| Formula | Symmetry | System | expt. | Theory | Remark | Result |
|---|---|---|---|---|---|---|
| RhRbS$_2$ | R3m | - | - | DFT-PBEsol | - | enthalpy of formation -0.8 eV per atom |
| molybdenum trisulphide | P6$_3$ | - | - | DFT-HSE06 | - | theoretical band-gap energy 0.9 eV |
| MgGa2SnN4 | Pmm2 | -3.6% uniaxial strain along [010] | - | HLE17 | - | theoretical minimum vertical band gap 0.994 eV |
| iron(III) chloride | - | sheet | - | DFT-PBEsol | not the ground state | electron affinity χ 6.7 eV |
| HfSi$_6$C$_7$ | Imm2 | - | - | PET-OMat-S (machine-learned potential) | - | bulk modulus B$_0$ 192 GPa |
| Cd$_5$BeTe$_6$ | P3m1 | biaxial ε$_∥$ = -2.4%, (11$\bar{2}$0) plane | - | DFT-PBEsol | - | harmonic mean of the directional hole effective masses 0.231 m_0; strain-induced change in total energy 7.919 meV/atom; mean in-plane normal stress in the tension-positive convention -1.546 GPa |
| ordered Ga$_{0.8}$Al$_{0.2}$As$_{0.6}$Sb$_{0.4}$ | Imm2 | +1.5% (100) biaxial strain, out-of-plane dimension fixed | - | DFT-HSE06 | - | mean distance to the closest neighbouring atom 2.548 Å; shortest Sb–neighbor distance in the first coordination shell 2.631 Å; maximum distance from Sb to its first-shell neighbors 2.645 Å |
| ordered ZnS$_{0.5}$Se$_{0.5}$ | Pmn2$_1$ | - | - | Stillinger-Weber (force field) | - | volume 21 Å³ per atom |
| ordered Ga$_{0.5}$Al$_{0.5}$P$_{0.5}$As$_{0.5}$ | Pmm2 | - | - | DFT-PBEsol | - | a-axis lattice constant 3.932 Å; b lattice parameter 3.935 Å; c lattice constant 5.560 Å; density 3.910 g/cm^3; mean distance to the closest neighbouring atom 2.394 Å; shortest Ga–neighbor distance in the first coordination shell 2.380 Å |
| CdCuNaS$_2$ | P3m1 | at 3 GPa | - | DFT-HSE06 | - | theoretical band-gap energy 1.4 eV |
| Au4SnSb | P4mm | - | - | DFT-HSE06 | - | volume 21 Å³ per atom |
| TaAg2Al5 | I4/mmm | - | - | DFT-HSE06 | without LO-TO splitting | ω$_{max}$(Γ) 351 cm⁻¹ |
| palmierite-type strontium orthovanadate | - | +1.5% strain along the [1$\bar{1}$00] axis, no transverse cell relaxation | - | DFT-r2SCAN | doubtful | effective mass of electrons 2.21 m_0 |
| Ag$_3$Cu$_3$La$_2$Sr | P$\bar{6}$2m | - | - | vdW-DF3-opt1 | - | theoretical band-gap energy 0.0 eV |
| H8TiAs2F6 | P-3m1 | - | - | SG4 | doubtful | effective mass of electrons 5.62 m_0 |
| Gd2S3-type yttrium(III) oxide | - | biaxial ε$_∥$ = -0.8%, (001) plane | unstrained Y2O3 (Ia-3): band gap 5.8 eV | DFT-r2SCAN | - | theoretical minimum vertical band gap 3.299 eV |
| C$_2$H$_8$BrNOGe | P$\bar{1}$ | at 4.5 GPa | - | DD-r²SCANH | - | theoretical band-gap energy 6.4 eV |
| tin(II) sulfide | P2$_1$/m | biaxial ε$_∥$ = +2%, (001) plane | - | r²SCAN+rVV10 | - | maximum distance from Sn to its first-shell neighbors 3.345 Å; strain component in the direction normal to (001) -1.203 % |
| RbB$_3$S$_5$ | P1 | - | - | BLYP+D3(BJ) | - | effective mass of electrons 1.21 m_0 |
| Pd$_3$Rh | Pmmm | - | - | PBEsol+SOC | doubtful | net spin moment 0.2 μB/atom |
| CBrN | Pmmn | at 1.5 GPa | - | r²SCAN+D3(BJ) | - | volume 19 Å³ per atom |
| CaZrSi2O7 | C2 | - | - | HLE16 | doubtful | effective mass of electrons 5.21 m_0 |
| Ru2SiGe | P21 | - | RuSi0.5Ge0.5 (alloy, P213): band gap 0.2 eV (electrical transport) | DFT-HSE06 | - | theoretical band-gap energy 0.6 eV |
| Ga$_3$Co$_4$Ge | P4/mmm | - | - | PET-OMat-S (machine-learned potential) | without LO-TO splitting | ω$_{max}$(Γ) 233 cm⁻¹ |